When spinel cadmium chromium sulfide (biaxial ε_∥ = +1%, (001) plane) is calculated with HSE06 hybrid DFT, the magnetization M is 0.86 Bohr magnetons per atom. Measurements on unstrained CdCr2S4 (Fd-3m) find a saturation moment per atom of 0.8286 μB (single crystal, 4.5 K, SQUID magnetometry at 1 T). We ran RPBE on C15 ZrCo2 (space group Fd-3m) (on the lattice of ZrCr2) and found that its magnetization M is 0.48 Bohr magnetons per atom. We ran RPBE on HfTiV2O8 (space group P2) and found that its magnetization M is 0.17 Bohr magnetons per atom. We ran DFT-LDA on Hf2NbTiO8 (space group P-42m) (remark: doubtful: the run may have ended in a false, metastable or unconverged electronic or spin state) and found that its magnetization M is 0.00 Bohr magnetons per atom. We ran DFT (PBE) on LiMnO2 (lithium manganese(III) oxide) (space group P2/c) (shear strain of +1.5% between the [001] and [010] directions) and found that its magnetization M is 0.00 Bohr magnetons per atom. We ran PBE+U on Sr2MoCrO6 (space group P-1) and found that its magnetization M is 0.20 Bohr magnetons per atom. We ran DFT-LDA on BaMnAsBi (space group I-4m2) (using the BaMnSbBi cell parameters) and found that its magnetization M is 0.00 Bohr magnetons per atom. When VFe (space group Pm-3m) (on the lattice of VRu) is calculated with WC, the magnetization M is 0.41 Bohr magnetons per atom. In the lab, unstrained VFe (CuZn type, Pm-3m) shows a saturation moment per atom of 0.49 μB (0 K, ordered state). When Co3In2Te2 (space group R-3m) (FM spin arrangement) is calculated with r2SCAN meta-GGA, the magnetization M is 0.61 Bohr magnetons per atom. When Cs2TlNiF6 (space group Fm-3m) is calculated with DFT (PBE), the magnetization M is 0.10 Bohr magnetons per atom. We ran DFT (PBEsol) on a nanosheet of VSe2 (vanadium diselenide) and found that its magnetization M is 0.16 Bohr magnetons per atom. When Sr2RuPbO6 (space group I4/m) (on the lattice of Sr2RuSnO6) is calculated with DFT-LDA, the magnetization M is 0.20 Bohr magnetons per atom. We ran DFT (PBE) on Fe2CoPt (space group Amm2) (uniaxially strained by +3% along [001]) and found that its magnetization M is 1.91 Bohr magnetons per atom. We ran HSE06 hybrid DFT on MnO (manganese(II) oxide) (space group I-4m2) and found that its magnetization M is 0.00 Bohr magnetons per atom. When CuInF4 (space group Cmmm) is calculated with DFT (PBE), the magnetization M is 0.02 Bohr magnetons per atom. We ran r2SCAN+rVV10 on L10 NiFe (space group P4/mmm) and found that its magnetization M is 1.76 Bohr magnetons per atom. In the lab, NiFe (alloy, Fm-3m) shows a saturation moment per atom of 1.64 μB (magnetic induction).